Simulation summary

| Crystal | Space group | Case | measured | Functional | Remark | Result |
|---|---|---|---|---|---|---|
| rock-salt rubidium iodide | - | - | C44 2.81 GPa (single crystal, 240 K) | LAK | - | C33 34.3 GPa; C44 3.0 GPa; C66 3.0 GPa |
| russellite BWO | - | - | volume 13.55 Å³/atom (diffraction) | HSEsol | - | mean atomic volume 13.5 Å3/atom |
| powellite (calcium molybdenum oxide) | - | - | - | r2SCAN+D3 | the highest polar mode's | Γ-point TO mode frequency 800 cm⁻¹ |
| Au2LaGe2 | I4/mmm | - | - | optB86b-vdW | - | mean atomic volume 20.9 Å3/atom |
| NbAu2 | P6/mmm | - | volume 16.69 Å³/atom (diffraction) | B3LYP | - | mean atomic volume 18.0 Å3/atom |
| rhombohedral lanthanum aluminum oxide | - | - | formation enthalpy -1801.6 kJ/mol, or -3.7345 eV/atom (perovskite, 298 K) | r2SCAN | - | E_form -3.62 eV per atom |
| skutterudite cobalt triarsenide | - | - | - | r2SCAN+D3 | - | isotropic modulus of rigidity 100 GPa; Young's modulus (isotropic average) 239 GPa; Poisson's ratio (polycrystalline average) 0.192; C11 282 GPa; C12 52.9 GPa; C13 52.9 GPa |
| layered perovskite neodymium dititanate | - | - | - | PBE | 4f levels left out | calculated min. direct gap 3.02 eV |
| rock-salt rubidium chloride | Fm-3m | - | RbCl (Fm-3m): highest zone-centre phonon 118 cm⁻¹ (film, far-infrared transmission) | r2SCAN0 | without LO-TO splitting | top zone-centre optical mode 118 cm⁻¹ |
| thallium(I) selenate | Pnma | - | a = 7.927, b = 6.086, c = 10.934 Å (291 K, diffraction, on the paper's own axes) | r2SCAN+D3 | D3 may have made this false | cell length a 7.947 Å; unit cell dimension b 5.955 Å; cell parameter along the c axis 10.985 Å |
| CuAl2-type iron hemiboride | - | - | volume 9.24 Å³/atom (diffraction) | HSE06+D3 | - | mean atomic volume 9.1 Å3/atom |
| Cs2AgSbCl6 double perovskite | Fm-3m | on the r2SCAN+rVV10 structure | - | LC-ωPBE | - | calculated energy gap 6.68 eV |
| rutile ruthenium oxide | - | - | highest zone-centre phonon 715 cm⁻¹ (rutile, B2g, highest of Raman-active modes only, Raman scattering) | rev-vdW-DF2 | without LO-TO splitting | top zone-centre optical mode 701 cm⁻¹ |
| hcp cadmium metal | - | - | bulk modulus 46.7 GPa (hcp) | r2SCAN+D3 | - | bulk modulus K 55 GPa |
| A15 AuTi3 | - | - | - | RPBE | - | total magnetic moment per atom 0.00 μB per atom |
| orthorhombic perovskite silver niobium oxide | Pbcm | - | - | revPBE+D3 | - | E_form -1.74 eV per atom |